DFT results

Calculations on cubic Na3SbSe4 (-1.2% equibiaxial strain in (001)) with DFT (PBEsol) yield a calculated E_g (direct) of 0.592 eV.
With DFT-LDA, we obtain for TiSi7C8 (P3m1) a calculated E_g (direct) of 1.559 eV.
Calculations on AlYO3 (aluminum yttrium oxide) (P3m1) (-1% equibiaxial strain in (0001)) with GW (G0W0@PBE) yield a calculated E_g (direct) of 4.831 eV.
With HSE06 hybrid DFT, we obtain for Li2Nb4O11 (lithium niobium oxide) (C2/m) (at p = 3 GPa) a calculated E_g (direct) of 4.114 eV.
Calculations on Sr2ZrPbO6 (strontium zirconium lead oxide) (P4/mmm) with DFT-LDA yield a calculated E_g (direct) of 1.215 eV.
Calculations on Hg2Pb2S3Se (P3m1) (at p = 4.5 GPa) with HSE06@PBE (remark: doubtful: the step to a band edge, which was taken from another method's bands, may not hold here) yield a calculated E_g (direct) of 1.178 eV.
Calculations on ZrBr4 (zirconium bromide) (P2/c) (-1.5% equibiaxial strain in (001)) with DFT-LDA yield a calculated E_g (direct) of 2.455 eV.
As measured, AgBr (phase not stated) has a smallest direct gap of 4.44 eV (4.2 K, exciton peak plus binding energy, optical absorption). With GW (G0W0@PBE), we obtain for AgBr (silver bromide) (F-43m) a calculated E_g (direct) of 2.220 eV.
In the lab, TlBr (Pm-3m) shows a smallest direct gap of 3.02 eV. With revPBE, we obtain for TlBr (F-43m) a calculated E_g (direct) of 3.218 eV.
When unstrained PbI2 (hexagonal, P-3m1) is measured, the band gap is 2.32 eV (298 K). With GW (G0W0@PBE), we obtain for 2H-PbI2 (+3% equibiaxial strain in (0001)) a calculated E_g (direct) of 3.029 eV.
Calculations on a 2D sheet of SnCl2 (tin chloride) with HSE03 yield a calculated E_g (direct) of 3.796 eV.
With AM05, we obtain for Sr2ZrSnO6 (strontium zirconium tin oxide) (P4/mmm) a calculated E_g (direct) of 2.988 eV.
With DFT (PBEsol), we obtain for a 2D sheet of BiSbSeTe2 (+2% in-plane biaxial strain) a calculated E_g (direct) of 0.940 eV.
Calculations on Sn5S3Se7 (Cm) (shear strain of +4.5% between the [010] and [100] directions) with PBEsol+D3(BJ) yield a calculated E_g (direct) of 0.520 eV.
Calculations on Al4TeSe2S (P3m1) (shear strain of +1.5% between the [1-100] and [0001] directions) with HSEsol yield a calculated E_g (direct) of 2.022 eV.
With PBEsol+D3(BJ), we obtain for CaSO4 (F-43m) (+2% uniaxial strain along [111]) a calculated E_g (direct) of 5.429 eV.
With DFT (PBEsol), we obtain for a sheet of WMoS4 (remark: doubtful: the gap is so narrow that the bands may be crossed or inverted) a calculated E_g (direct) of 0.042 eV.
In the lab, LiF (Fm-3m) at ambient pressure shows a band gap of 13.6 eV (direct, at zone centre). With GW (G0W0@PBE), we obtain for LiF (lithium fluoride) (at p = 20 GPa) a calculated E_g (direct) of 15.93 eV.
Calculations on Ga3AlP4 (gallium aluminum phosphide) (Amm2) (at p = 6 GPa) with PBE+D3 yield a calculated E_g (direct) of 1.606 eV.
Calculations on InGa3P4 (indium gallium phosphide) (R3m) (ε = +2.4% along [1-100], all other strain components zero) with DFT-LDA yield a calculated E_g (direct) of 0.740 eV.
When SrTe (Fm-3m) is measured, the smallest direct gap is 3.6 eV (optical spectroscopy). Calculations on rock-salt SrTe with DFT-LDA yield a calculated E_g (direct) of 2.199 eV.
With AM05, we obtain for Ba2ZrTiO6 (barium zirconium titanium oxide) (Fm-3m) a calculated E_g (direct) of 2.302 eV.
Calculations on RbSbF6 (R-3) (constrained to the RbAsF6 lattice) with GW (G0W0@PBE) yield a calculated E_g (direct) of 9.811 eV.
Calculations on CdZn4SSe4 (Imm2) with DFT (PBE) yield a calculated E_g (direct) of 1.237 eV.